Computed values

optB88-vdW predicts that Na5In3O4 in I4/mmm has a D(E) averaged from about 0.4 eV below to about 0.4 eV above EF of 0.346 states/eV per atom. DFT (PBEsol) gives AgK5Se3 in P-62m an atomic volume of 35 Å³/atom. SevenNet-l3i5 (machine-learned potential) predicts that AlGa2ScN4 in Pm (+1% uniaxial strain along [010]) has an atomic volume of 12 Å³/atom. SevenNet-l3i5 (machine-learned potential) gives HfZrSi2O8 in I-4m2 (+1.5% biaxial strain in the (001) plane) an atomic volume of 11 Å³/atom. MACE-MPA-0 (machine-learned potential) gives Ni3La7 in P63mc (+1% biaxial strain in the (10-10) plane) an energy relative to the unstrained structure of 0.891 meV/atom and an average in-plane stress (σxx + σyy)/2 (tensile > 0) of 0.496 GPa. r2SCAN meta-GGA predicts that wurtzite indium nitride in P63mc (+3% biaxial strain in the (0001) plane) has an atomic volume of 16 Å³/atom. Experimentally, unstrained InN (P63mc) has a volume of 15.39 Å³/atom (diffraction). r²SCAN+rVV10 predicts that h-boron nitride in P63/mmc (+3% uniaxial strain along [1-100], other dimensions held) has an energy relative to the unstrained structure of 21.61 meV/atom and a uniaxial tensile stress (negative in compression) of 25.88 GPa. DFT (PBE) predicts that PbSi2C3 in Imm2 has a unit-cell parameter a of 3.278 angstrom, a lattice parameter b of 9.913 angstrom, a cell length c of 4.707 angstrom, a D_calc of 6.503 g/cm3, a nearest-neighbor distance averaged over all atoms of 1.950 angstrom and a shortest C–neighbor distance in the first coordination shell of 1.883 angstrom.